Computed values

Within PET-OMat-S (machine-learned potential), cubic Li₄CoF₇ (F4̄3m) is found to have a V/N of 12.1 Å^3/atom.

hexagonal TiMo₂ReS₈ (P6̄m2) was studied in rev-vdW-DF2 (remark: doubtful), where its mean density of states in a window of roughly ±0.4 eV centred on E_F equals 0.303 states/eV per atom.

orthorhombic YSc₄GaN₆ (Cmmm) (+1.6% biaxial strain in the (010) plane, other dimensions held) was studied in r²SCAN, where its average nearest-neighbor distance ⟨d_NN⟩ equals 2.226 angstrom, its minimum first-shell distance around Ga equals 2.214 angstrom and its maximum first-shell Ga–neighbour separation r_max equals 2.318 angstrom.

anatase-type tin dioxide (I4₁/amd) was studied in GGA-PBE, where its static dielectric constant ε_0 equals 10.0. In the lab, SnO2 (P42/mnm) shows a static permittivity of 9 (ceramic).

Within GGA-PBEsol, Pd2Au3Cu2Si3 (P2/m) (+1.6% uniaxial strain along [010]) is found to have a V/N of 15.2 Å^3/atom.

tetragonal LiCdPO₄ (I4̄) (+0.8% biaxial strain in the (110) plane) was studied in GGA-PBE, where its V/N equals 13.9 Å^3/atom. Measurements on unstrained LiCdPO4 (Pna21) find a volume of 11.54 Å³/atom (diffraction).

cubic LaAlO3 (Pm-3m) was studied in PW91, where its calculated VBM–CBM gap equals 3.36 eV. When LaAlO3 (perovskite, R-3c) is measured, the band gap is 5.6 eV.

tetragonal ordered Hf₀.₅Zr₀.₅O₂ (P4̄m2) (+2.25% shear strain between [110] and [001]) was studied in GLLB-SC, where its calculated VBM–CBM gap equals 7.41 eV.

hexagonal MoSeTe (P6̄m2) was studied in PW91, where its electron band mass equals 0.71 m0.

Within GGA-PBE, rhombohedral ordered In₀.₈Al₀.₂N (R3̄m) (remark: doubtful: it includes the strain energy of another functional's geometry) is found to have a ΔH_f of 0.10 eV atom⁻¹.

PtPd3Si4 (P4mm) was studied in GGA-PBE, where its ΔH_f equals -0.52 eV atom⁻¹.

Within LDA, tetragonal ordered Cs₀.₅Rb₁.₅HBr (I4/mmm) (remark: without LO-TO splitting) is found to have a top zone-centre optical mode of 427 cm-1.

trigonal Nb₂VN₃ (P3̄m1) (at 6 GPa) was studied in PET-MAD-S 1.6 (machine-learned potential), where its V/N equals 9.9 Å^3/atom.

monoclinic ordered W₀.₇₅Mo₀.₂₅Se₀.₅Te₁.₅ (Pm) (-1.5% biaxial strain in the (001) plane) was studied in r²SCAN+D3(BJ), where its maximum first-shell Te–neighbour separation r_max equals 2.791 angstrom and its (001) out-of-plane strain equals 1.475 %.

monoclinic SnCdO₂ (P2₁/m) (on the lattice of SnZnO2) was studied in PBEsol0 (remark: doubtful), where its calculated minimum direct band gap equals 2.187 eV.

An isolated sheet of PtPdSe₂S₂ (+0.5% uniaxial strain along a shortest lattice vector) was studied in PW91, where its strain energy equals 0.212 meV per atom and its uniaxial stress (tension positive) equals 0.247 N/m.

Within PBE0@PBE, rhombohedral Li₂BiSbO₆ (R3) (+1.6% biaxial strain in the (0001) plane) is found to have a calculated VBM–CBM gap of 3.72 eV.

Within r²SCAN, trigonal ordered ZrS₁.₅Te₀.₅ (P3m1) (+3% biaxial strain in the (0001) plane) is found to have a mean density of states in a window of roughly ±0.2 eV centred on E_F of 0.306 states/eV per atom.

cubic ordered Ba₀.₇₅Sr₀.₂₅O (Pm3̄m) (+1.5% uniaxial strain along [001]) was studied in optB88-vdW, where its V/N equals 20.7 Å^3/atom.

orthorhombic Ti₅VO₁₀ (Amm2) (+1% biaxial strain in the (001) plane) was studied in GGA-PBEsol, where its mean density of states in a window of roughly ±0.4 eV centred on E_F equals 0.613 states/eV per atom, its electron spin polarization in an energy window around E_F equals 50.20 %, its maximum local spin moment equals 1.548 μ_B, its strain energy equals 1.908 meV per atom and its average in-plane stress (tensile positive) equals 2.465 GPa.

NbSbCl (P3m1) was studied in r²SCAN (remark: doubtful: it includes the strain energy of another functional's geometry), where its ΔH_f equals -0.60 eV atom⁻¹.

rhombohedral B₅AlN₆ (R3) (-1% uniaxial strain along [0001]) was studied in HSE06@PBE, where its calculated minimum direct band gap equals 7.120 eV.

Within PET-OMAD-S (machine-learned potential), tetragonal cesium superoxide (-1.2% biaxial strain in the (001) plane) (remark: without LO-TO splitting) is found to have a top zone-centre optical mode of 1186 cm-1. When unstrained CsO2 (I4/mmm) is measured, the highest zone-centre phonon is 1137 cm⁻¹ (300 K, Raman).

Within GGA-PBE, HfTiVN3 (P3m1) (+0.8% biaxial strain in the (11-20) plane) (remark: doubtful) is found to have a mean density of states in a window of roughly ±0.2 eV centred on E_F of 0.522 states/eV per atom, a strain energy of 2.052 meV per atom and an average in-plane stress (tensile positive) of 4.119 GPa.